First-principles data

Experimentally, unstrained PtS (P42/mmc) has a volume of 18.36 Å³/atom (diffraction). rSCAN gives PtS (space group P42/mmc) (+0.75% biaxial strain in the (001) plane) a mean atomic volume of 19 Å^3/atom.
LDA gives orthorhombic BaAlCuS3 (space group Cmcm, #63) a mean atomic volume of 19 Å^3/atom.
GGA-PBEsol predicts that rhombohedral Cu2Cr3TaS8 (space group R-3m, #166) (remark: not the ground state) has a mean atomic volume of 17 Å^3/atom.
GGA-PBEsol predicts that tetragonal Pu3Al (space group P4mm, #99) ((001) plane strained biaxially by +3.6%, remaining dimensions unchanged) has a nearest-neighbor distance averaged over all atoms of 2.716 Å, a min. Al–1NN distance of 2.979 Å and a maximum distance from Al to its first-shell neighbors of 3.406 Å.
r²SCAN predicts that orthorhombic RuCo2NiIrAl5 (space group Amm2, #38) has a mean atomic volume of 12 Å^3/atom.
PET-OMat-S (machine-learned potential) gives tetragonal CaZn2Sn2 (space group I4/mmm, #139) a mean atomic volume of 25 Å^3/atom.
r²SCAN predicts that orthorhombic ordered Nb2Al0.5Ga0.5 (space group Cmmm, #65) has a mean atomic volume of 17 Å^3/atom.
r²SCAN predicts that tetragonal CdHg4Se2Te3 (space group I-4m2, #119) (remark: without LO-TO splitting) has a highest phonon wavenumber at q = 0 (without LO–TO splitting) of 156 cm⁻¹.
TM predicts that URuGa5 (space group P4/mmm) has a highest spin moment of any atom of 2.027 μB.
r²SCAN predicts that monoclinic ZrNbCu2Sn4 (space group Cm, #8) (pressure: 8 GPa) has a N(E) within ~0.4 eV of EF of 0.289 states/eV per atom.
HSE gives rhombohedral MgLa4Ag2Zn (space group R-3m, #166) (-0.5% [0001] uniaxial strain) a mean atomic volume of 29 Å^3/atom.
LDA predicts that Cs2RbRhO6 (space group Fm-3m) (-1% biaxial strain in the (001) plane) (remark: doubtful: the average over energy may be far from the value at the Fermi level itself, and can even change the other way) has a N(E) within ~0.2 eV of EF of 1.479 states/eV per atom.
HSE06+D3 predicts that rhombohedral hafnium diselenide (HfSe2) (space group R-3m, #166) has a K0 of 27 GPa.
GGA-PBEsol gives tetragonal tantalum phosphide (TaP) (space group I4_1md, #109) (+2% strain along the [001] axis, no transverse cell relaxation) a strain energy of 5.589 meV atom⁻¹ and a uniaxial tensile stress (negative in compression) of 5.565 GPa.
PET-OMat-S (machine-learned potential) gives monoclinic W5Mo7 (space group P2/m, #10) ((001) biaxial strain, ε = -2%) a mean atomic volume of 16 Å^3/atom.
r²SCAN gives Zr3In2 (space group R-3m) (at 2 GPa) a mean atomic volume of 22 Å^3/atom.